First-principles data

TaTi (P4/mmm) by SCAN → atomic volume 17 A^3/atom
fluorite calcium fluoride, ε_biax = -2% in the (001) plane by r²SCAN (remark: doubtful: it includes the strain energy of another functional's geometry) → E(ε) − E(0) 7.545 meV atom⁻¹
NbZrN₂ (P3̄m1) by PET-OMat-S (machine-learned potential) → ΔHf -1.1 eV/atom
Li8PbO6 (R-3) by HSE06@PBE → theoretical energy band gap 4.0 eV
CsRbSnF6 (P3m1), -1% biaxial strain in the (10-10) plane by PBE0@PBE → theoretical energy band gap 8.6 eV
cubic LaTiO3 (Pm-3m), -1.2% biaxial strain in the (001) plane by optB88-vdW → atomic volume 12 A^3/atom; vs measured: unstrained LaTiO3 (Pm-3m): volume 12.05 Å³/atom (diffraction)
CsW2N6 (Fd-3m) by PET-MAD-S 1.6 (machine-learned potential) → atomic volume 18 A^3/atom
Al₂Ga (P3̄m1) by SCAN (remark: doubtful: it includes the strain energy of another functional's geometry) → ΔHf 0.0 eV/atom
Ni₄Pt₂FeMn (Pmmm) by GGA-PBEsol → magnetic moment 1.2 μB per atom
D03 triiron silicide by WC → average DOS within approximately ±0.2 eV of the Fermi level 0.811 states/eV per atom, Fermi velocity averaged over the Fermi surface 2.334 10⁵ m/s, degree of spin polarisation around EF -0.66 %, maximum spin magnetic moment on a single atom 2.498 μB; vs measured: ordered moment 2.2 μB (DO3, for Fe, B site)
Hg₆CdCaS₈ (P4̄2m) by MACE-MPA-0 (machine-learned potential) (remark: without LO-TO splitting) → highest-frequency Γ mode without LO–TO splitting 276 cm-1
PtRu₉ (P6̄m2), ε_biax = -1% in the (101̄0) plane by GGA-PBEsol → atomic volume 13 A^3/atom
CrMoSi₂ (P2₁) by revPBE (remark: doubtful) → maximum spin magnetic moment on a single atom 0.803 μB
Al₁₂Co₂Sr₁₃ (C2/m) by GGA-PBE → maximum spin magnetic moment on a single atom 1.150 μB
GeSb₂Se₄ (R3̄m) by DFT-LDA (remark: without LO-TO splitting) → highest-frequency Γ mode without LO–TO splitting 199 cm-1
Sn₂CSi₅ (Cmm2), uniaxial strain ε = -2% along [100] by WC → longitudinal stress in uniaxial tension (+) or compression (−) -2.099 GPa